DFT results

formula  space group  case  theory  volume [Å³/atom]  measured
TiO2  Fd-3m, no. 227  ε_biax = +2.25% in the (001) plane  PET-OMAD-S (machine-learned potential)  24.3  unstrained TiO2 (P42/mnm): volume = 10.40 Å³/atom (diffraction)
YInSi2O7  C2, no. 5  -3% uniaxial deformation along [001]  PET-OMat-S (machine-learned potential)  12.7  -
AgZnF3  Pnma  -  r²SCAN  12.4  AgZnF3 (Pm-3m): volume = 11.77 Å³/atom (diffraction)
Ga2AlAs3  C222, no. 21  -  SevenNet-0 (machine-learned potential)  23.7  -
Ir2Se3  Pbcn, no. 60  ε_biax = +3% in the (001) plane  GGA-PBEsol  18.7  -
KMgNiO6I  P312, no. 149  ε_biax = +3.6% in the (0001) plane  r²SCAN  16.0  -
8H-ZnS  P63mc  -  Stillinger-Weber (force field)  19.7  volume = 19.71 Å³/atom (8-layer polytype, diffraction)
ZrHfO4  P-4m2  -  GGA-PBE  11.4  -
HfO2  Pca2_1, no. 29  -  GGA-PBE  11.4  HfO2 (P21/c): volume = 11.53 Å³/atom (diffraction)
NiCu7  Cmmm  at 16 GPa  GFN1-xTB (tight binding)  11.7  -
ScAlN2  P3m1, no. 156  -  PET-OMat-S+D3(BJ) (machine-learned potential)  12.3  -
Cd5S4Se  I4/mmm, no. 139  -  GGA-PBE  21.5  -